First-principles data

PET-OMat-S (machine-learned potential) run on cubic WPt7 (Fm-3m) finished: Hill shear modulus = 71.04 GPa, Hill Young's modulus E_H = 194.7 GPa, elastic stiffness c11 = 313.7 GPa, elastic stiffness c12 = 218.8 GPa, elastic stiffness c44 = 93.11 GPa, Poisson's ratio ν_H in the Hill approximation = 0.370
r2SCAN+SOC run on TiMo15 (Pm-3m) finished: volume = 15.6 A^3/atom
PBEsol+DMFT run on trigonal Ba2SrFe3O9 (P-3m1), +1.5% shear strain between [11-20] and [1-100] finished: maximum PM-phase persistent d-shell moment = 3.800 Bohr magnetons, maximum instantaneous local moment of a d shell = 3.953 Bohr magnetons
DFT (PBEsol) run on monoclinic In5AlP4Sb2 (Cm), +0.5% uniaxial strain along [010] finished: energy relative to the unstrained structure = 0.161 meV per atom, σ (uniaxial, tension positive) = 0.387 GPa
r2SCAN meta-GGA run on trigonal HgMn3Se3Te (P3m1), spins ferromagnetic finished: net spin moment = 1.88 Bohr magnetons per atom
MVS run on cubic Kr (Fm-3m) finished: theoretical E_g^dir = 9.011 eV [lab value: Kr (solid, Fm-3m): band gap = 11.6 eV (single crystal)]
r2SCAN meta-GGA run on orthorhombic Zn5CdSnO8 (Immm) finished: median energy of optical transitions = 8.210 eV
r2SCAN meta-GGA run on monoclinic W2Co2NiRh (C2), +1.6% biaxial strain in the (001) plane finished: N(E) within ~0.2 eV of E_F = 0.958 states/eV per atom, mean biaxial stress (tension positive) = 8.070 GPa
MACE-MPA-0 (machine-learned potential) run on hexagonal LuCo3CuC (P6/mmm) finished: bulk modulus K = 155 GPa
DFT-LDA run on tetragonal NaAuF4 (P4/mmm) (remark: without LO-TO splitting) finished: ω_max(Γ) = 573 cm⁻¹
HSE06 hybrid DFT run on tetragonal Cs2PbF2Br4 (I4/mmm), on the lattice of Cs2PbF2Cl4 (remark: doubtful) finished: harmonic average of the effective mass of holes over crystal directions = 0.889 m_e
r2SCAN meta-GGA run on SrPtNi4 (P-6m2) finished: volume = 15.3 A^3/atom
HSE06 hybrid DFT run on In2Si2O7 (Fd-3m) finished: theoretical VBM–CBM gap = 3.79 eV
HSE06 hybrid DFT run on tetragonal MnAgTl2Te4 (I-42m) finished: volume = 36.3 A^3/atom
r2SCAN meta-GGA run on chalcopyrite AgAlS2 (I-42d), -1% biaxial strain in the (100) plane finished: volume = 21.0 A^3/atom [lab value: unstrained AgAlS2 (I-42d): volume = 20.80 Å³/atom (diffraction)]
HSE06 hybrid DFT run on hexagonal Zr6SiSb2 (P-62m) (remark: without LO-TO splitting) finished: ω_max(Γ) = 430 cm⁻¹
HSE06 hybrid DFT run on cubic SnS2 (Fd-3m), +1.2% shear strain between [001] and [110] (remark: doubtful) finished: harmonic average of the effective mass of holes over crystal directions = 0.822 m_e
r2SCAN+D3(BJ) run on monoclinic SnTe2 (P21/c) finished: volume = 37.1 A^3/atom
HSE06 hybrid DFT run on Y8AsP3Sb4 (I4/mmm) finished: N(E) within ~0.4 eV of E_F = 0.078 states/eV per atom
HSE06@PBE run on hexagonal SnMg2F6 (P-62m) finished: theoretical E_g^dir = 5.457 eV
WC run on monoclinic Y2LuScS6 (C2/m) (remark: doubtful: it includes the strain energy of another functional's geometry) finished: E_form = -2.12 eV per atom
r2SCAN meta-GGA run on trigonal Ge3Si8C (P3m1) finished: lattice constant a = 3.775 Å, c-axis lattice parameter = 18.59 Å, density = 3.289 g/cm^3, nearest-neighbor distance averaged over all atoms = 2.275 Å
r2SCAN+D3(BJ) run on TaPt2S2Se4 (P3m1), +2% uniaxial strain along [11-20] finished: volume = 21.3 A^3/atom
HSE06 hybrid DFT run on trigonal HfWSi2C4 (P3m1), P3m1 order with 10% unlike pairs finished: theoretical VBM–CBM gap = 0.00 eV